First-principles data

NiCu$_2$ (No. 12), at 16 GPa / WC / electronic density of states near the Fermi level (within about 0.2 eV): 0.650 states/eV per atom
ZrSi2 (Cmcm), at 10 GPa / DFT (r2SCAN) / mean atomic volume: 15.6 A^3/atom [observed: ZrSi2 (Cmcm) at ambient pressure: volume 16.79 Å³/atom (diffraction)]
Ge$_3$Pb$_5$ (No. 42) / PET-MAD-S 1.6 (machine-learned potential) (remark: without LO-TO splitting) / highest optical phonon frequency at Γ: 227 cm^-1
CaCoC (No. 129) / PBEsol+DMFT / calculated bandgap energy: 0.00 eV